Task: estimate the DFT (r2SCAN) result for Zr2VN3 [P-3m1] (remark: doubtful; without LO-TO splitting).
Answer: highest Γ-point phonon frequency 550 cm⁻¹

Q: What does PET-OMAD-S (machine-learned potential) give for LiH [Fm-3m] (remark: without LO-TO splitting)?
A: The highest Γ-point phonon frequency is 541 cm⁻¹.
Measurements on it find a highest zone-centre phonon of 592.4 cm⁻¹.

Q: What does MACE-MPA-0 (machine-learned potential) give for the tantalum hafnium carbide Ta2HfC3 [I4/mmm] (remark: without LO-TO splitting)?
A: The highest Γ-point phonon frequency is 640 cm⁻¹.

Q: What does SevenNet-0 (machine-learned potential) give for the scandium indium aluminum nitride ScInAlN3 [P3m1] (remark: without LO-TO splitting)?
A: The highest Γ-point phonon frequency is 606 cm⁻¹.

Task: estimate the DFT (PBEsol) result for the potassium zinc arsenide K4ZnAs2 [R-3m] (+2% biaxial strain in (0001), no Poisson relaxation) (remark: without LO-TO splitting).
Answer: highest Γ-point phonon frequency 321 cm⁻¹

Q: What does DFT (PBEsol) give for TiTaCo6 intermetallic [P-6m2] (remark: without LO-TO splitting)?
A: The highest Γ-point phonon frequency is 308 cm⁻¹.

Task: estimate the PET-OMAD-S (machine-learned potential) result for hexagonal VB2 (P = 15 GPa) (remark: without LO-TO splitting).
Answer: highest Γ-point phonon frequency 995 cm⁻¹

Task: estimate the DFT (PBEsol) result for NbSiC2 [R3m] (remark: without LO-TO splitting).
Answer: highest Γ-point phonon frequency 699 cm⁻¹

Task: estimate the PET-OMAD-S (machine-learned potential) result for ZrW2 [Fd-3m] (remark: without LO-TO splitting).
Answer: highest Γ-point phonon frequency 261 cm⁻¹

Q: What does DFT (PBEsol) give for blue gold (AuIn2) (P = 2 GPa) (remark: without LO-TO splitting)?
A: The highest Γ-point phonon frequency is 129 cm⁻¹.

Q: What does MEAM (force field) give for fluorite-type PtAl2 [Fm-3m] (+1.5% biaxial strain in the (110) plane) (remark: without LO-TO splitting)?
A: The highest Γ-point phonon frequency is 408 cm⁻¹.

Task: estimate the DFT (PBEsol) result for PdSiGe [I-4m2] (remark: without LO-TO splitting).
Answer: highest Γ-point phonon frequency 228 cm⁻¹

Task: estimate the DFT (LDA) result for fluorite-type SrCl2 [Fm-3m] (+3% biaxial strain in the (001) plane) (remark: without LO-TO splitting).
Answer: highest Γ-point phonon frequency 202 cm⁻¹

Q: What does DFT (PBEsol) give for Cs2AgSbCl6 double perovskite [Fm-3m] (ε_biax = +2.4% in the (111) plane) (remark: without LO-TO splitting)?
A: The highest Γ-point phonon frequency is 261 cm⁻¹.
In the lab, unstrained Cs2AgSbCl6 (Fm-3m) shows a highest zone-centre phonon of 288 cm⁻¹ (powder, Raman).

Task: estimate the DFT (LDA) result for metacinnabar (HgS) (remark: without LO-TO splitting).
Answer: highest Γ-point phonon frequency 179 cm⁻¹
Experimentally, HgS (F-43m) has a highest zone-centre phonon of 177 cm⁻¹ (film, optical spectra).

Q: What does DFT (PBEsol) give for ZrSiC2 [P3m1] (remark: without LO-TO splitting)?
A: The highest Γ-point phonon frequency is 766 cm⁻¹.